DFT results

amorphous mixed oxide of indium, gallium and zinc in the atomic proportions 4:2:3, O atom (of a hydroxyl; neighbours Zn at 2.02 Å (which has 4 O), In at 2.29 Å (6 O), Zn at 2.32 Å (5 O); H at 0.970 Å; 0.97 Å from the defect) at interstitial H (charge +1; as a hydroxyl; nearest metals Zn at 2.3 Å, Zn at 2.6 Å, Zn at 2.7 Å, In at 2.8 Å and In at 2.8 Å), spectrum broadened by 1 eV, photon energies calibrated using the experimental ZnO peak
functional: LAK with a full core hole on r2SCAN geometries
remark: not checked against measurements; a learned potential made the glass
O K-edge σ_abs at peak 1 of 3: 1.39 Mb
cross section at the 2nd of 3 maxima in the O K-edge NEXAFS: 0.72 Mb
O K-edge XAS peak height (absolute cross section, 3rd of 3 peaks): 0.47 Mb

AlN in the B4 (wurtzite) structure, (0001) film, +2% epitaxial strain
functional: DFT (r2SCAN)
remark: not checked against measurements
static dielectric tensor component ε_11 = ε_22 at constant strain (3 ∥ c): 8.14
clamped static relative permittivity along the c axis: 9.54

4-cation-layer unsupported (101) slab of anatase TiO2 (space group I41/amd), biaxially strained by -2%, no adsorbates
functional: r2SCAN on r2SCAN+rVV10 geometries
remark: not checked against measurements
γ_surf (mean of both faces, relative to the equally strained crystal): 0.66 J/m2
magnitude of the vacuum potential step across the slab: 0.01 eV

zinc-blende SiC, point defect H_C, charge state +3, free-carrier scattering neglected
functional: HSE06 (partly with r2SCAN force constants) + T-matrix and Boltzmann transport
remark: the same calculation in r2SCAN missed its lab check on dopants that give free carriers; the defect's scattering is probably a little low; rough, as it's largely extrapolated to long waves; from a small supercell, whose images affect the defect strongly; rough, as an atom is too loosely held to be harmonic
phonon thermal conductivity at 300 K and a defect density of 1 × 10²¹ cm⁻³: 62.6 W/m·K

clean amorphous InGaZnO4 surface, C atom (in C2H6Ga; bonded to 3 H and Ga; C-Ga 1.97 Å) of reacted GaMe3 (split into C2H6Ga (on O) and CH3 (on Ga)), 0.86 nm⁻² coverage
functional: r2SCAN ΔSCF on r2SCAN+rVV10 geometries
remark: not checked against measurements; one small patch, and a learned potential made the glass; other products may be lower
C 1s binding energy shift with respect to C bound to 3 H and one Ga in gaseous trimethylgallium: 0.33 eV
initial-state part of the C 1s shift (relative to C bonded to 3 H and Ga in gaseous GaMe3): 1.60 eV
final-state (screening) part of the C 1s shift (relative to C bonded to 3 H and Ga in gaseous GaMe3): -1.27 eV

orthorhombic IrSi (space group Pnma), (011)-oriented surface, outer planes as cut: Si2/Ir2/Ir2/Si2 at depths of 0.0/0.8/1.1/1.8 Å, axes: 5.6 × 3.3 × 6.3 Å
functional: optB88-vdW//rev-vdW-DF2
remark: not checked against measurements
E_vac − E_F: 4.98 eV
measured: IrSi (Pnma): work function = 5.08 eV (photoemission in UHV)

free-standing GeO2 in the rutile structure (P42/mnm, (110) slab, thickness = 4 cation layers), adsorbate-free
functional: one-shot HSE06 on r2SCAN+rVV10 orbitals and geometries
remark: not checked against measurements; the k-mesh can miss a band edge
energy from the valence band maximum to the vacuum level (average of both surfaces): 9.16 eV
EA (average of both surfaces): 5.78 eV
theoretical E_g (counting any surface states): 3.38 eV

amorphous Al2O3 with 7.2 F per nm², reaction Al* + F* + HI(g) → AlI* + HF(g) at a top Al atom (originally bonded to 2 O and 2 F), 1.11 nm² cell
functional: RPBE//r2SCAN+rVV10
remark: not checked against measurements; one patch of a glass that a learned potential made; the surface is metastable, as it has a lower form
reaction energy of the ligand's uptake: 0.46 eV

clean Si0.25Ge0.75(001)-2×1, band of the antisymmetric Si-H stretch of SiH2 bonded to two Si (one mode per cell) at the reacting site after the step Si2H6(g) → Si2H5* + H* (at the two atoms of one dimer (bare Si and bare Si)), simulation cell of 2.5 nm²
functional: r2SCAN+rVV10
remark: not checked against measurements; this method's intensities are noisy on Si and Ge, and weak ones by twofold or more; the product may have lower forms
infrared intensity per cell for polarization perpendicular to the surface: 0.2 km/mol

B2 YCd (space group Pm-3m), r2SCAN lattice parameters and atomic positions
functional: r2SCAN+SOC
resistivity–mean free path product, constant-λ approximation: 13.2 ×10⁻¹⁶ Ω m²

H/Si(110) (H-capped everywhere but the reacting site), band of the Si-P stretch of PH2 bonded to Si (mixed with the motion of the slab's own bonds; one mode per cell) at the reacting site after the step PH3(g) → PH2* + H* (at two bonded surface atoms (bare Si and bare Si)), simulation cell of 1.3 nm²
functional: r2SCAN+rVV10
remark: not checked against measurements; this method's intensities are noisy on Si and Ge, and weak ones by twofold or more; the product may have lower forms
infrared intensity per cell for polarization perpendicular to the surface: 1.4 km/mol

dissociative ionization of gas-phase HfCl3(NCO) by electron impact to give HfCl2(NCO)⁺ + Cl + 2e⁻
functional: ωB97M-V//ωB97X-D3(BJ)
remark: not checked against measurements
0 K thermochemical threshold energy: 12.83 eV

ferroelectric o-phase (Pca21) Hf0.5Zr0.5O2 (111) layer between two grounded Ru (0001) contacts, 6 cation planes thick, ordered alloy, hcp Ru strained to fit the film, abrupt single-domain model, polarization counted from cubic fluorite, with Nb in place of all the outermost cations and 1/2 O added for each outermost cation at its top interface, polarized toward the top interface
functional: r2SCAN+rVV10
remark: not checked against measurements; the film became distorted at an interface
zero-field out-of-plane polarisation of the structure at the film centre, referenced to the cubic fluorite phase: 35.0 μC/cm2
electric displacement field at the center of the film: 34.6 μC/cm2
out-of-plane lattice strain in the center of the film relative to bulk under the same in-plane strain: -0.6 %
avg. out-of-plane polar cation–anion offset (bulk): 0.17 Å

gas-phase dissociative electron attachment e⁻ + SeMe2 → SeMe + CH3⁻
functional: r2SCAN-D4//ωB97X-D3(BJ)
remark: not checked against measurements
0 K thermochemical threshold energy: 2.57 eV

dried amorphous SiO2, with strained, exposed Si and 1.4 free OH per nm², C atom (in CO2; bonded to 2 O, and to O of the surface) of reacted CO2 (inserted into a surface Si-O bond), coverage 0.69 per nm²
functional: r2SCAN+rVV10
remark: one small patch, and a learned potential made the glass; the surface is metastable, as it has a lower form; other products may be lower
shortest C-O bond distance: 1.20 Å
largest bond length d(C–O): 1.34 Å
bond length between adsorbate C and surface O: 1.35 Å
height relative to the topmost heavy atom of the surface before adsorption: 0.1 Å

WSi2, step along [1-11] on the (110) surface, C11b structure, unreconstructed, one layer high, from the vicinal (2 1 -1) surface with terraces 5.9 Å wide, second lowest-energy edge termination in PBEsol at midway chemical potentials, whose least coordinated atom is Si with 5 neighbours, with 1 more Si atom per period than the crystal and its terraces would have
functional: DFT (PBEsol)
remark: such dipoles came out smaller than the few measured ones
dipole moment per step-edge period μ_step (positive for a work function decrease): -0.528 D